First-principles data

When Si1 V1 Zr1 in P4/nmm is calculated with r2SCAN, the density of states within about 0.2 eV of the Fermi level is 0.457 states/eV per atom.
When rutile WO₂ in P4₂/mnm (under biaxial strain of -1% in the (100) plane) is calculated with revTPSS, the density of states within about 0.2 eV of the Fermi level is 0.230 states/eV per atom.
We ran r2SCAN on Be2 Pb3 S3 Se2 in R3̄m and found that its density of states within about 0.2 eV of the Fermi level is 0.072 states/eV per atom.
We ran HSE06 on Au1 In1 Pd1 Ti1 in F4̄3m (in the TiPdCuIn lattice) and found that its density of states within about 0.2 eV of the Fermi level is 0.384 states/eV per atom and its mean Fermi velocity is 5.953 10⁵ m/s.
We ran optB88-vdW on SrAuGaN in P4/nmm (remark: doubtful) and found that its density of states within about 0.2 eV of the Fermi level is 0.265 states/eV per atom.
We ran PBEsol on Ga1 Mn2 Ti1 in Fm3̄m (remark: doubtful) and found that its density of states within about 0.2 eV of the Fermi level is 0.557 states/eV per atom, its mean Fermi velocity is 1.937 10⁵ m/s, its spin polarisation near the Fermi level is -84.94 % and its largest spin moment on one atom is 1.766 μB.
We ran OFR2 on HfZrMo2 in P4/mmm and found that its density of states within about 0.2 eV of the Fermi level is 1.655 states/eV per atom and its mean Fermi velocity is 4.012 10⁵ m/s.
We ran HSE06 on ScZrIn in P63/mmc and found that its density of states within about 0.2 eV of the Fermi level is 1.037 states/eV per atom, its shear modulus (Hill average) is 42.39 GPa, its Young's modulus (Hill average) is 109.6 GPa, its elastic constant C11 is 139.6 GPa, its elastic constant C12 is 88.49 GPa and its elastic constant C13 is 42.94 GPa.
We ran LDA on Bi2 Ca1 in P2₁/m (in the CaSb₂ lattice) and found that its density of states within about 0.2 eV of the Fermi level is 0.299 states/eV per atom.
When C1 Si1 Sn6 in P3m1 (under biaxial strain of +0.75% in the (0001) plane) is calculated with HSE06, the density of states within about 0.2 eV of the Fermi level is 0.185 states/eV per atom, the energy relative to the unstrained cell is 1.074 meV/atom and the mean in-plane stress, positive in tension is 0.795 GPa.
When L10 NiPt in P4/mmm is calculated with v2-sregTM, the density of states within about 0.2 eV of the Fermi level is 1.078 states/eV per atom, the mean Fermi velocity is 3.992 10⁵ m/s, the spin polarisation near the Fermi level is -55.87 % and the largest spin moment on one atom is 0.819 μB. As measured, Ni0.5Pt0.5 (alloy, Fm-3m) has an ordered moment of 0.28 μB (for Ni, magnetic diffuse neutron scattering).
We ran OFR2 on hcp Au and found that its density of states within about 0.2 eV of the Fermi level is 0.292 states/eV per atom and its mean Fermi velocity is 13.22 10⁵ m/s.
When In1 Mg2 Zn1 in Cmmm is calculated with r2SCAN+rVV10 (remark: doubtful), the density of states within about 0.2 eV of the Fermi level is 0.305 states/eV per atom.
We ran vdW-DF-cx on Al1 Ga1 Ti1 Zn1 in Pmmm and found that its density of states within about 0.2 eV of the Fermi level is 0.290 states/eV per atom and its mean Fermi velocity is 6.521 10⁵ m/s.
When La3 N2 in R3̄m is calculated with HSE06+D3(BJ), the density of states within about 0.2 eV of the Fermi level is 0.481 states/eV per atom, the shear modulus (Hill average) is 15.58 GPa, the Young's modulus (Hill average) is 43.28 GPa, the elastic constant C11 is 127.7 GPa, the elastic constant C12 is 54.46 GPa and the elastic constant C13 is 25.06 GPa.
We ran r2SCAN+D3(BJ) on Ru7 Ti1 in P6̄m2 and found that its density of states within about 0.2 eV of the Fermi level is 0.942 states/eV per atom.
When Ni1 Ru1 Ta1 W1 in Pmmm is calculated with SCAN, the density of states within about 0.2 eV of the Fermi level is 0.650 states/eV per atom and the mean Fermi velocity is 5.343 10⁵ m/s.
When Pt1 Sr2 Zn1 in Amm2 is calculated with rMS-RPBEl, the density of states within about 0.2 eV of the Fermi level is 0.552 states/eV per atom and the mean Fermi velocity is 4.617 10⁵ m/s.
We ran MS0 on Co1 Sc4 in I4/m and found that its density of states within about 0.2 eV of the Fermi level is 1.098 states/eV per atom.
We ran BLYP on IrPdGe4 in P4/mmm (on the lattice of IrNiGe4) and found that its density of states within about 0.2 eV of the Fermi level is 0.259 states/eV per atom.
We ran HSE06 on NiB in I41/amd and found that its density of states within about 0.2 eV of the Fermi level is 0.385 states/eV per atom.
We ran vdW-DF-cx on ScVN2 in R-3m (on the lattice of ScTiN2) and found that its density of states within about 0.2 eV of the Fermi level is 0.508 states/eV per atom and its mean Fermi velocity is 3.160 10⁵ m/s.
We ran HSE06 on Au4 Li1 Y1 in R3m (in the YPdAu₄ lattice) and found that its density of states within about 0.2 eV of the Fermi level is 0.372 states/eV per atom.
We ran r2SCAN on Au4 Nb1 in I4/m (uniaxial strain ε = -2.4% along [001]) and found that its density of states within about 0.2 eV of the Fermi level is 0.941 states/eV per atom, its energy relative to the unstrained cell is 2.242 meV/atom and its uniaxial stress, positive in tension is -1.240 GPa.